First-principles data

At the r²SCAN+SOC level, the (100) surface plane of monoclinic PdAuAg4 (C2/m) (17.0 Å slab) shows a density of states within about 0.2 eV of the Fermi level of 0.267 states/eV per atom.
At the PET-MAD-S 1.6 (machine-learned potential) level, the (10-11) surface plane of hexagonal Mg3ZnAl3 (P63/m) (7.7 Å slab) shows a surface energy of 0.9 J/m².
Measurements on CaSiN2 (Pbca) find an optical gap of 4.5 eV (at an unstated temperature, by diffuse reflectance). According to DFT (LDA), CaSiN2 (I-42d) has a computed widest gap near the Fermi level of 3.816 eV and a computed gap between filled and empty levels of 3.816 eV.
According to r²SCAN+rVV10, Cu3Au-type Pt3In has a density of states within about 0.4 eV of the Fermi level of 0.676 states/eV per atom.
At the mBEEF level, orthorhombic LaAl2SnSi (Cmcm) shows a formation energy of -0.3 eV per atom.
At the AM05 level, trigonal CsLiTeCl6 (P312) shows an electron effective mass of 1.91 electron masses.
At the hybrid DFT (HSE06) level, the neutral Ti self-interstitial (Ti_{i}) in rhombohedral Ti3InS6 (R-3) (40-atom host supercell) shows a density of states within about 0.4 eV of the Fermi level of 0.309 states/eV per atom.
According to DFT (r2SCAN), tetragonal AgZn2AlSe4 (I-42m) has an electron effective mass of 0.14 electron masses.
According to hybrid DFT (HSE06), substitutional Cu on the Ti site (CuTi) (15-fold site) in hexagonal Ti5Ge3 (P63/mcm) (1-in-20 replacement) has a density of states within about 0.4 eV of the Fermi level of 0.418 states/eV per atom.
According to DFT (r2SCAN), Ni substituting for Cr (next to 2 Cr and 6 V) in V3Cr3Mn2 (Pmmm) (1 in 12) has a lattice constant a of 4.030 Å, a lattice constant b of 4.049 Å, a lattice constant c of 5.713 Å, a mean distance from the doped site to its 8 nearest neighbours of 2.503 Å and a change in volume per atom of -0.175 %.
At the BEEF-vdW level, the (100) surface of MgZn4Se5 (I-4) (18.0 Å film) shows an ionization energy of 5.9 eV.
According to r²SCAN+rVV10, tetragonal Ta2Co2AlSb (I-42d) (remark: doubtful: it includes the strain energy of another functional's geometry) has a formation energy of -0.4 eV per atom.
According to DFT (r2SCAN), orthorhombic MgAl2Te4 (Ama2) has a volume of 33 Å³ per atom.
According to hybrid DFT (HSE06), the (010) surface of Ba2SiO2S2 (P21/m) (15.1 Å film) has a mean distance to the nearest neighbour of 2.057 Å, a distance between the film's outermost nuclei of 13.96 Å and a shortest distance between two atoms of 1.615 Å.
According to DFT (r2SCAN), the (110) surface plane of cubic PuRu (Pm-3m) (14.1 Å slab) (remark: doubtful) has a density of states within about 0.2 eV of the Fermi level of 1.357 states/eV per atom, a spin polarisation near the Fermi level of 56.88 % and a largest spin moment on one atom of 5.250 μB.
At the DFT-PBEsol level, substitutional vanadium on the Hf site in rhombohedral GeHfO3 (R3m) (1-in-9 replacement) shows a lattice constant a of 5.726 Å, a lattice constant c of 7.228 Å, a mean distance from the doped site to its 6 nearest neighbours of 1.974 Å and a change in volume per atom of -1.925 %.
According to DFT-PBEsol, the neutral S self-interstitial (S_{i}) in rhombohedral RbHS (R3m) (36-atom cell, chemical potentials of the pure elements) has a formation energy of 0.4 eV.
At the DFT (r2SCAN) level, trigonal Zr3N (P-31c) shows a density of 6.485 g/cm³, a mean distance to the nearest neighbour of 2.266 Å, a lattice constant a of 5.729 Å, a lattice constant c of 10.37 Å and a mean distance from N to its 6 nearest neighbours of 2.266 Å.
At the DFT (LDA) level, rhombohedral GeSi8C (R3m) shows a density of states within about 0.4 eV of the Fermi level of 0.084 states/eV per atom.
According to LDA+U, the (100) surface plane of monoclinic InMnF3 (C2/m) (21.6 Å slab) (remark: not the ground state; doubtful: it includes the strain energy of another functional's geometry) has a surface energy of 0.4 J/m².
At the DFT-PBEsol level, rhombohedral Sc2GeTe (R3m) shows a lattice constant a of 3.960 Å, a lattice constant c of 20.05 Å, a density of 5.307 g/cm³, a mean distance to the nearest neighbour of 2.760 Å and a shortest distance between two atoms of 2.676 Å.
At the DFT (r2SCAN) level, the (001) surface plane of orthorhombic WCr (Imma) (4.3 Å slab) shows a work function of 4.7 eV.
Measurements on undoped AgAlS2 (I-42d) find a band gap of 3.13 eV (single crystal, room-temperature gap). At the DFT (r2SCAN) level, substitutional Na on the Al site (NaAl) in chalcopyrite AgAlS2 (doped with 6.25% sodium) shows a computed widest gap near the Fermi level of 2.353 eV and a computed gap between filled and empty levels of 0.000 eV.
According to HISS, the (010) surface plane of monoclinic Bi3AsS3 (P21/m) (8.2 Å slab) has a computed smallest direct gap of 1.131 eV.